Computed values

Within DFT-PBE, the (100) surface plane of tetragonal LaRu$_2$As$_2$ (space group No. 139) (6.3 Å film) is found to have a work function Φ of 3.97 eV. Within DFT (LDA), a two-dimensional structure of rhombohedral BiSbSTe$_2$ (space group No. 160) (2 layers) (remark: doubtful) is found to have an E$_{vac}$ − E$_{VBM}$ of 4.69 eV. The (0001) surface plane of rhombohedral silver (Ag) (space group No. 166) (7.1 Å film) was studied in vdW-DF-cx (remark: doubtful: it includes the strain energy of another functional's geometry), where its γ$_{surf}$ equals 1.13 J m-2. Measurements on Ag (Fm-3m) find a mean surface energy of 1.12 J/m² (polycrystal). Within r2SCAN+rVV10, rhombohedral SnBiSbSe$_4$ (space group No. 160) is found to have a theoretical HOMO-LUMO gap of 0.143 eV. The (110) surface plane of stishovite (silica) (14.8 Å film) was studied in BKS (force field), where its γ$_{surf}$ equals 2.94 J m-2. In experiments on SiO2 (phase not stated), the mean surface energy is 0.287 J/m². Within PET-OMat-S (machine-learned potential), gold substituting for ruthenium (Au$_\text{Ru}$) in tetragonal TaRuCoAl (space group No. 99) (1 in 8) is found to have a substitutional energy of 1.61 eV. monoclinic ZrTiSe$_3$Te (space group No. 6) was studied in rev-vdW-DF2, where its DOS near E$_F$ (about ±0.4 eV) equals 0.378 states/eV per atom. Within DFT-PBEsol, a neutral oxygen interstitial (O$_\text{i}$) in rhombohedral MgNiO$_2$ (space group No. 166) (28-atom cell) is found to have a net spin magnetic moment per cell of 14 μ_B and a largest local magnetic moment (spin contribution) of 1.522 μ_B. Neutral carbon in an interstitial position (C$_\text{i}$) in cubic nickel disilicide (NiSi$_2$) (space group No. 225) (24-atom cell, Ni-rich) was studied in DFT-PBEsol, where its formation energy equals 3.77 eV. Within GLLB-SC, the (10$\bar{1}$0) surface plane of wurtzite beryllium oxide (space group No. 186) (4.7 Å film) is found to have a theoretical minimum direct band gap of 10.23 eV. In experiments on bulk BeO (P63mc), the band gap is 10.59 eV (ground-state structure, not zinc-blende). Within DFT-PBE, the (110) surface plane of Nowotny–Juza lithium zinc phosphide (10.2 Å film) is found to have a theoretical bandgap energy of 1.19 eV. Measurements on bulk LiZnP (F-43m) find a band gap of 2.04 eV (optical measurement at room temperature). Within ADP (force field), the (111) surface plane of alpha-chromium (4.1 Å film) is found to have a γ$_{surf}$ of 2.73 J m-2. In the lab, Cr (bcc, Im-3m) shows a mean surface energy of 2.2 J/m².